## MnS(110) slab (Fm-3m), 10.1 Å thick film
GGA-PBE results
remark: doubtful: it includes the strain energy of another functional's geometry
surface energy: 0.7 J/m²

## Pt2Th (Fd-3m), v_{Th}⁰ center, 24-site supercell
r²SCAN results
mean outward shift of the defect site's first shell of neighbours: -0.099 Å
largest shift of a host atom: 0.617 Å

## W, Mo_{W} center, 3.12% Mo substitution
DFT-LDA results
density of states within about 0.4 eV of the Fermi level: 0.486 states/eV per atom

## 1T-HfSe2
DFT-LDA results
theoretical band gap: 0.2 eV
expt.: band gap 1.13 eV (n-type)

## ordered InP0.2As0.4Sb0.4(11-20) slab (R3m), 4.5 Å thick film
GGA-PBE results
electron affinity: 3.7 eV

## L11 PtCo
PET-OMat-S (machine-learned potential) results
volume: 14 Å³ per atom
expt.: PtCo (P4/mmm): volume 13.34 Å³/atom (diffraction)

## HfNCl (Pmmn), 2D sheet, N = 2 layers
optB88-vdW results
ionization energy: 6.5 eV

## W2Mo (Fmmm), (001) surface, 13.5 Å film
GGA-PBE results
surface energy: 3.2 J/m²

## MgO (P4_2/mnm)
PW91 results
theoretical band gap: 3.2 eV
expt.: MgO (Fm-3m): band gap 7.83 eV

## NaHg (Cmcm), Cd substituting for Na (14-fold site), 25% Cd
GGA-PBE results
remark: doubtful
change in volume per atom: -3.656 %

## Ni, Fe_{Ni} center, sublattice concentration 1/27
r²SCAN results
remark: doubtful: it includes the strain energy of another functional's geometry
substitution energy: -0.5 eV

## half-Heusler FeVSb(110) slab, 6.1 Å thick film
DFT-LDA results
largest spin moment on one atom: 0.000 μB

## NiCuSrAs2 (I-4m2)
GGA-PBEsol results
lattice constant a: 4.131 Å
lattice constant c: 10.34 Å
density: 6.771 g/cm³
mean distance to the nearest neighbour: 2.566 Å
shortest distance between two atoms: 2.403 Å

## BN (P-6m2), 2D sheet, N = 3 layers
non-SCC DFTB+LJ (tight binding) results
electron effective mass: 0.54 electron masses

## MnP-type NiSi(110) slab (Pnma), 8.4 Å thick film
PET-OMat-S (machine-learned potential) results
surface energy: 1.7 J/m²

## Na4SiO4 (P-1), v_{Na}⁰ center (site 1 of 4), 36-atom cell, chemical potentials of the pure elements
GGA-PBEsol results
formation energy: 3.6 eV

## SnCdP2 (P3m1)
GGA-PBEsol results
formation energy: 0.0 eV per atom
expt.: SnCdP2 (I-42d): formation enthalpy -89.8 kJ/mol

## ordered Cd0.5Zn0.5S0.5Se0.5 (P3m1)
GGA-PBEsol results
volume: 24 Å³ per atom

## PbGeO4 (Cmmm), (010) surface, 13.7 Å film
GGA-PBE results
remark: doubtful: the gap is so narrow that the bands may be crossed or inverted
theoretical smallest direct gap: 0.111 eV

## Ga2AlAsSb2 (P3m1)
HSEsol results
remark: doubtful: the run may have ended in a false, metastable or unconverged electronic or spin state
theoretical band gap: 0.0 eV

## Sn7AlTe8 (I4/mmm), far configuration
GGA-PBE results
remark: doubtful
net spin moment of the cell: 0.004 μB

## MoTiS2Se2 (P3m1), v_{S}⁰ center (site 2 of 4), 36-site supercell
PBE+D3(BJ) results
mean outward shift of the defect site's first shell of neighbours: 0.071 Å
largest shift of a host atom: 0.140 Å

## AgTi(100) slab (P4/nmm), 8.5 Å thick film
r²SCAN results
work function: 3.6 eV

## CuBaF4(010) slab (Cmc2_1), 7.1 Å thick film
HSE results
remark: doubtful
magnetic moment: 0.2 μB per atom